Q: What does r2SCAN+rVV10 give for Mn₂TlAsTe (space group P4/nmm)?
A: The E_form is -0.39 eV/atom.

Task: estimate the r2SCAN result for Cu4NiSi2S7 (space group P1).
Answer: E_form -0.55 eV/atom

Q: What does a fit to the RPA's screening (on r2SCAN's bands) give for wurtzite-stannite Cu₂ZnSiSe₄?
A: The inverse range of the dielectric screening is 1.25 Å⁻¹.

Q: What does r2SCAN linear response, mean field give for BaCaCoN₂ (space group C2/m)?
A: The mean-field Néel temperature T_N from linear-response theory is 668 K.

Q: What does r2SCAN+rVV10 give for Cs₂O (space group P2₁/c) (gap: HSE06, wavelength: 405, thickness: 500)?
A: The calculated Kane energy at the minimum direct band gap is 0.00 eV.

In experiments on ZnP2O6 (phase not stated), the formation enthalpy is -497.9 kcal/mol (single crystal, 298.15 K).
Q: What does r2SCAN give for ZnP2O6 (space group I-42m) (no spin)?
A: The E_form is -2.19 eV/atom.

Q: What does r2SCAN give for ZrCrGe (space group Pnma)?
A: The K0 is 122 GPa.

As measured, BiOF (P4/nmm) has a density of 9 g/cm³ (zavaritskite, measured specific gravity).
Q: What does r2SCAN give for zavaritskite (BiOF)?
A: The ρ is 9.31 g/cc, the E_compound − E_competing phases is -23 meV/atom and the cohesive energy Ec is 3.94 eV/atom.

Task: estimate the r2SCAN result for Hf₃Os₃Si₂As (space group P6̄).
Answer: ρ 14.46 g/cc, E_compound − E_competing phases 6 meV/atom, cohesive energy Ec 7.04 eV/atom and total density of states (TDOS) at EF 0.30 per eV per atom

Q: What does PBE give for CsIF₆ (space group Cmcm)?
A: The E_form is -1.95 eV/atom.

In experiments on Bi2Te3 (R-3m), the volume is 33.95 Å³/atom (diffraction).
Q: What does PBE give for Bi₂Te₃ (space group P3̄m1)?
A: The average volume per atom is 37.9 Å³/atom.

In the lab, CuCd2InSe4 (alloy, F-43m) shows a band gap of 1.05 eV.
Task: estimate the HSEsol result for CuCd2InSe4 (space group I-42m).
Answer: calculated energy band gap 1.01 eV

Task: estimate the r2SCAN result for CaZnSi₂O₆ clinopyroxene.
Answer: E_form -2.87 eV/atom

When CuI (F-43m) is measured, the band gap is 3.0 eV.
Task: estimate the HSE06 result for CuI (space group C2/m).
Answer: calculated Eg^dir 0.51 eV

Q: What does r2SCAN+U give for Co₄InO₈ (space group F4̄3m)?
A: The average volume per atom is 10.5 Å³/atom.

Task: estimate the PBE result for CaNb2N2 (space group R-3m) (compare: mixture).
Answer: volume per atom (PBE) 13.76 Å³/atom and ΔEf (PBE) -0.949 eV/atom